DFT results

* C15 Ir2Sr: PBEsol calculated density 14.02 g/cm³, nearest-neighbor distance averaged over all atoms 2.859 Å, unit-cell edge length a 7.648 Å, average distance from the Ir site to its 6 nearest neighbors 2.704 Å; vs experiment: a = 7.7 Å (C15)
* beta-Si3N4: PBE+D4 (remark: doubtful: it includes the strain energy of another functional's geometry) E_f -1.22 eV per atom; vs experiment: formation enthalpy -828 kJ/mol (powder, 298.15 K, fluorine combustion calorimetry)
* intermetallic Mg2Pt in P6222: SevenNet-l3i5 (machine-learned potential) lowest zone-centre optic mode frequency (negative when imaginary) 33.19 cm^-1
* CuCr2S4 (copper chromium sulfide) in P2/m: SevenNet-0 (machine-learned potential) volume per atom 16.9 Å³ per atom; vs experiment: CuCr2S4 (Fd-3m): volume 16.91 Å³/atom (diffraction)
* MgZnBi4O12 in Pm: HSE03 calculated energy gap 0.79 eV
* PdNi3 in Fm-3m, at 3 GPa: PBEsol unit-cell edge length a 5.690 Å, calculated density 10.18 g/cm³, nearest-neighbor distance averaged over all atoms 2.464 Å, shortest bond length from Ni to its first coordination sphere 2.464 Å, maximum distance from Ni to its first-shell neighbors 2.464 Å, ΔV/V_0 -1.427 %
* TaTi4CN4 in Imm2: SevenNet-0 (machine-learned potential) (remark: without LO-TO splitting) top zone-centre optical mode 591 cm^-1
* rock-salt TiN in Fm-3m: PBE C44 159.3 GPa, Poisson's ratio from the Hill-averaged bulk and shear moduli 0.232, polycrystalline longitudinal sound velocity 9.904 km/s, aggregate shear-wave velocity V_S 5.850 km/s, Debye temperature Θ_D from the average sound velocity 907.8 K; vs experiment: C44 170 GPa (cubic), Poisson's ratio 0.19 (polycrystal, 298 K), longitudinal speed of sound 9.4 km/s (Brillouin scattering), transverse speed of sound 5.72 km/s (Brillouin scattering), Debye temperature 650 K
* TiWN2 in R-3m: PBEsol unit-cell edge length a 2.977 Å, cell length c 15.02 Å, calculated density 11.22 g/cm³, nearest-neighbor distance averaged over all atoms 2.110 Å, shortest bond length from Ti to its first coordination sphere 2.093 Å, maximum distance from Ti to its first-shell neighbors 2.093 Å
* Mg2GeZnO4 in P4mm, on the lattice of Mg2CdZnO4: PBE nearest-neighbor distance averaged over all atoms 2.057 Å, average distance from the Ge site to its 6 nearest neighbors 2.303 Å
* PtAuSn8 in C222: PBE maximum distance from Au to its first-shell neighbors 2.929 Å
* Ga2EuS2Se2 in Pm, under biaxial strain of +3% in the (001) plane, other dimensions fixed: PBE nearest-neighbor distance averaged over all atoms 2.485 Å, shortest bond length from Se to its first coordination sphere 2.434 Å, maximum distance from Se to its first-shell neighbors 2.485 Å
* CuSbS2 in Pnma, uniaxial [001] strain of +0.5%: GLLB-SC calculated smallest valence-to-conduction band gap at the same k-point 2.035 eV; vs experiment: unstrained CuSbS2 (orthorhombic chalcostibite, Pnma): smallest direct gap 1.41 eV (powder, UV-VIS-NIR diffuse reflectance)
* bcc Nb, under biaxial strain of +1.5% in the (001) plane: PBEsol volume per atom 17.7 Å³ per atom; vs experiment: unstrained Nb (Im-3m): volume 17.98 Å³/atom (diffraction)
* CuCaOS in Pmmm, pressurized to 15 GPa: PBE mean Fermi speed 5.903 10⁵ m/s
* Sc3AlO6 (scandium aluminum oxide) in R3: PBEsol E_f -3.47 eV per atom
* SnMoSe4 in P3m1: PBEsol (remark: doubtful: it includes the strain energy of another functional's geometry) E_f -0.30 eV per atom
* Fe4N in Pm-3m, +1% uniaxial strain along [001], other dimensions held: revPBE DOS within ~0.2 eV of E_F 1.240 states/eV per atom, spin polarisation in the vicinity of the Fermi level -35.52 %, maximum atom-resolved spin moment 2.923 μ_B; vs experiment: unstrained Fe4N (Pm-3m): ordered moment 3 μB (for Fe, corner site)
* SrHF in F-43m, under biaxial strain of -1.5% in the (001) plane: HSE06@PBE calculated smallest valence-to-conduction band gap at the same k-point 5.919 eV
* GaAl2N3 (gallium aluminum nitride) in Cm, -3.6% strain along [100], no Poisson relaxation: SevenNet-l3i5 (machine-learned potential) E_strained − E_unstrained 15.26 meV/atom, σ (uniaxial, tension positive) -12.61 GPa
* Sc2GaAlO6 (scandium gallium aluminum oxide) in P-6m2, under biaxial strain of -3.6% in the (11-20) plane: PBEsol mean in-plane normal stress in the tension-positive convention -10.69 GPa
* TaNbC (tantalum niobium carbide) in P3m1: PBEsol DOS within ~0.2 eV of E_F 0.305 states/eV per atom
* In3AlO6 in R3, +0.8% biaxial strain in the (0001) plane: PET-OMat-S (machine-learned potential) volume per atom 12.1 Å³ per atom
* TaScCO in P-6m2: PBEsol E_f -1.57 eV per atom